DFT results

## TiSi6C7 [R3m]
TASK results
m$_e$*: 0.99 m_e

## orthorhombic InB$_4$Sb$_5$ [Imm2]
r2SCAN results
ρ$_{calc}$: 6.123 g/cm³
mean distance to the closest neighbouring atom: 2.340 Å
lattice constant a: 3.834 Å
b-axis lattice constant: 19.64 Å
cell length c: 5.525 Å
mean first-shell distance ⟨R⟩ for the Sb site: 2.315 Å

## Lu2PdAg [P4/mmm], on the lattice of Y2PdAg
BLYP+U results
computed band gap: 0.00 eV

## tetragonal Rh$_2$SrGeP [I4mm]
PBEsol results
frequency of the lowest Γ-point optical mode (negative values denote imaginary frequencies): 126.9 cm-1
phonon-induced electrical resistivity parallel to the basal plane at room temperature: 35.13 μΩ·cm
phonon-induced electrical resistivity in the c direction at room temperature: 21.88 μΩ·cm
electron-phonon coupling parameter: 0.354
electron MFP at room temperature: 6.270 nm

## orthorhombic Al$_2$AsSb [Pmn2$_1$]
PET-OMAD-S (machine-learned potential) results
enthalpy of formation: -0.25 eV atom⁻¹

## tetragonal CuAu$_2$Hf [P4/mmm]
HSE06 results
volume per atom: 17.1 Å^3/atom

## monoclinic SnSc$_6$Si$_2$Te$_3$ [C2/m]
rev-vdW-DF2 results
average DOS within approximately ±0.4 eV of the Fermi level: 0.303 states/eV per atom

## Ca3Hg2Ga [P4/mmm], on the lattice of Ca3Ag2Ga
r2SCAN results
remark: without LO-TO splitting
ω$_{max}$(Γ): 181 cm-1

## monoclinic SnTiS$_2$Se$_2$ [Pm], at 6 GPa
HSE06+D3(BJ) results
volume per atom: 19.3 Å^3/atom

## monoclinic SrBa$_3$Ge$_2$Se$_8$ [Pm]
WC results
volume per atom: 29.8 Å^3/atom

## hexagonal TiBaAs$_2$ [P6$_3$/mmc], (0001)-plane biaxial strain: +1.2%
vdW-DF3-opt2 results
average DOS within approximately ±0.2 eV of the Fermi level: 0.304 states/eV per atom

## trigonal ScGe$_2$InSe$_5$ [P3m1]
r2SCAN+rVV10 results
remark: without LO-TO splitting
ω$_{max}$(Γ): 286 cm-1

## orthorhombic ScCa$_2$C$_3$ [Immm], at the lattice parameters of Ca$_2$ScO$_3$
optB86b-vdW results
computed band gap: 0.00 eV

## tetragonal MgBa$_2$Se$_2$I$_2$ [I4/mmm], at the lattice parameters of Ba$_2$MgS$_2$I$_2$
r2SCAN results
frequency of the lowest Γ-point optical mode (negative values denote imaginary frequencies): 49.67 cm-1
average ε$_∞$: 4.729
zero-frequency electronic refractive index (directional average): 2.175
Δn (n$_e$ − n$_o$): -0.006

## tetragonal AuNiPt$_8$ [P4/m]
HSE06 results
average DOS within approximately ±0.4 eV of the Fermi level: 0.521 states/eV per atom
degree of spin polarisation around E$_F$: -26.85 %
maximum site-projected spin moment: 1.479 μB

## monoclinic AlGa$_3$AsN$_3$ [Pm]
HISS results
volume per atom: 13.4 Å^3/atom

## tetragonal In$_3$BN$_2$P$_2$ [P$\bar{4}$m2], (001)-plane biaxial strain: -1.5%
r2SCAN+SOC results
volume per atom: 16.5 Å^3/atom

## trigonal IrRuSrO$_6$ [P312]
PBEsol+DMFT results
computed band gap: 0.00 eV

## orthorhombic WTiTaSi$_6$ [Fmm2]
PBEsol results
volume per atom: 13.9 Å^3/atom

## delafossite silver aluminium oxide [R$\bar{3}$m], at 3 GPa
HSE06 results
computed direct gap E$_g$,dir: 4.176 eV

## hexagonal ZnCsSb [P$\bar{6}$m2]
r2SCAN results
ρ$_{calc}$: 4.848 g/cm³
mean distance to the closest neighbouring atom: 3.097 Å
lattice constant a: 4.565 Å
cell length c: 6.075 Å
average distance from the Sb site to its 3 nearest neighbors: 2.635 Å

## monoclinic Al$_2$InAs$_2$P [Pm]
PBEsol results
hole conductivity effective mass (directional harmonic mean): 0.237 m_e
shear modulus (VRH average): 36.78 GPa
Young's modulus (Voigt–Reuss–Hill average): 94.00 GPa
Poisson's ratio (Voigt–Reuss–Hill average): 0.278
Vickers hardness predicted by an empirical model: 5.554 GPa

## tetragonal SrIn$_2$F$_4$ [I4/mmm]
r2SCAN+rVV10 results
volume per atom: 17.9 Å^3/atom

## Heusler SnCo$_2$Sc
LDA results
average DOS within approximately ±0.2 eV of the Fermi level: 0.534 states/eV per atom
mean carrier speed at the Fermi energy: 3.326 10⁵ m/s
degree of spin polarisation around E$_F$: 35.72 %
maximum site-projected spin moment: 0.549 μB
experimental value: ordered moment 0.55 μB (for Co, magnetization at 5 K)

## cubic SnCd$_3$ [Pm$\bar{3}$m]
PET-OMat-S (machine-learned potential) results
volume per atom: 24.6 Å^3/atom

## WRh5 [P-62m]
PBEsol results
enthalpy of formation: -0.19 eV atom⁻¹

## monoclinic disilver carbonate, (010)-plane biaxial strain: -1.5%
HSE06 results
remark: doubtful: it relaxed to a cell whose proportions differ from the given one's by over 8%
volume per atom: 13.4 Å^3/atom
experimental value: unstrained Ag2CO3 (P21/m): volume 12.57 Å³/atom (diffraction)

## L12 Pd$_3$Pt, (001)-plane biaxial strain: -1%
EAM (force field) results
frequency of the lowest Γ-point optical mode (negative values denote imaginary frequencies): 117.2 cm-1

## Nb3N2 [R-3c]
PBEsol results
remark: without LO-TO splitting
ω$_{max}$(Γ): 605 cm-1

## BaHfP2O8 [C2/m], -1.5% uniaxial strain along [001]
HSE06 results
computed band gap: 6.81 eV

## tetragonal Al$_2$Ni [I4/mcm]
PBEsol+DMFT results
largest persistent d-electron local moment in the paramagnet: 0.000 μB
highest instantaneous on-site magnetic moment of the d electrons: 0.948 μB
quasiparticle mass enhancement: 1.062

## tetragonal Al$_3$Ir$_4$Hf [P4/mmm]
LDA results
volume per atom: 14.1 Å^3/atom